DFT results

- LiMnP (P4/nmm): r2SCAN, averaged at 300 K average effective mass of holes 1.05 mₑ
- cubic Sc₂IrIn (No. 225): GGA-PBE magnetic moment per atom 0.0 μB/atom
- cubic CuSn₃As₄ (No. 215): r2SCAN with the coupling to phonons Sommerfeld constant γ from r2SCAN 10.47 mJ/(mol K²)
- orthorhombic HgZn₃Se₄ (No. 25): r2SCAN+rVV10 magnetic moment per atom 0.0 μB/atom
- monoclinic TaNb₄Sb₂Te₂ (No. 8): r2SCAN+rVV10 ΔHf -0.4 eV/atom
- FeAsS (P21212): r²SCAN calculated band gap 0.3 eV; vs expt.: FeAsS (P21/c): band gap = 0.78 eV
- monoclinic K₂Li₂Be₃F₁₀ (No. 13): r2SCAN+rVV10 volume per atom 12 A^3/atom
- PtF4 (Fdd2): r2SCAN+rVV10 volume per atom 12 A^3/atom; vs expt.: volume = 12.71 Å³/atom (293 K, diffraction)
- Na2TiO3 (C2/c): r²SCAN calculated band gap 4.2 eV
- tetragonal LiInGeTe₄ (No. 82): r2SCAN+rVV10 ΔHf -0.4 eV/atom
- LaB2C2 (P4/mbm): r²SCAN crystallographic density Dx 5.28 g/cm³, decomposition energy (negative if stable) -88 meV/atom, cohesive energy of the solid 6.82 eV/atom, total density of states (TDOS) at EF 0.17 per eV per atom
- hexagonal NaNbS₂ (No. 187): HSE calculated lowest direct bandgap 1.83 eV
- triclinic Li₂Si₄O₉ (No. 2): r2SCAN+rVV10 volume per atom 14 A^3/atom
- rhombohedral NaBiTe₂ (No. 166), temperature: 300, carriers: holes, doping: 19: phonons at Γ and the response to a field (r2SCAN+rVV10) low-frequency dielectric constant used as input to AMSET 42.0, effective polar optical phonon energy ħω_po 18 meV
- NbOCl2 (Fddd): HSE calculated lowest direct bandgap 1.86 eV
- tetragonal CoGa₃ (No. 136): r2SCAN, from the Fermi surface mean plasma energy ħω_p 2.53 eV
- trigonal Sc₂NBr₂ (No. 164): r2SCAN+rVV10 ΔHf -2.0 eV/atom
- monoclinic Na₄Ti₃OsO₁₂ (No. 7): GGA-PBEsol (remark: without LO-TO splitting) highest optical phonon frequency at Γ 873 1/cm
- orthorhombic MgAg₂ (No. 63): r²SCAN ΔHf -0.1 eV/atom
- tetragonal RaGaBO₄ (No. 82): r²SCAN ΔHf -2.5 eV/atom
- trigonal GaSeBr (No. 156): HSE calculated lowest direct bandgap 2.61 eV
- Bi2GeI2 (R-3m): rev-vdW-DF2 calculated band gap 0.0 eV
- hR3-CaSi₂: r2SCAN+rVV10 crystallographic density Dx 2.39 g/cm³, cohesive energy of the solid 4.39 eV/atom, total density of states (TDOS) at EF 0.224 per eV per atom; vs expt.: CaSi2 (C12, R-3m): density = 2.5 g/cm³
- tetragonal RaSrSb (No. 139): GGA-PBEsol calculated band gap 0.0 eV
- tetragonal BiAlO₄ (No. 109): r²SCAN volume per atom 11 A^3/atom
- monoclinic ZrTeS₂ (No. 11): r2SCAN+rVV10 ΔHf -1.3 eV/atom
- tetragonal LaCuSb₂ (No. 129): r²SCAN r2SCAN electron-phonon resistivity at 300 K in the lowest-resistivity direction 29.02 μΩ-cm, ρ_max/ρ_min over crystal directions in r2SCAN 11.67, r2SCAN electron-phonon resistivity at 77 K in the Ziman approximation 8.84 μΩ-cm, phonon-limited temperature coefficient of resistivity α (r2SCAN, 300 K) 0.343 % per K, Drude relaxation time at 300 K (r2SCAN) 5.2 fs, ħω_p (r²SCAN) 4.76 eV
- LaTeF (P63/mmc): r2SCAN+rVV10 magnetic moment per atom 0.0 μB/atom
- cubic TiTaMo₂ (No. 225): r²SCAN ΔHf -0.1 eV/atom
- hexagonal LaCuIn (No. 189): GGA-PBEsol ΔHf -0.4 eV/atom
- orthorhombic TlCaBr₃ (No. 63): r²SCAN magnetic moment per atom 0.0 μB/atom
- hexagonal KSnAs (No. 186): r2SCAN+rVV10 with independent particles and r2SCAN+rVV10's gap electronic contribution to the relative permittivity at the independent-particle level 9.62, variation of the optical absorption onset with polarisation 0.74 eV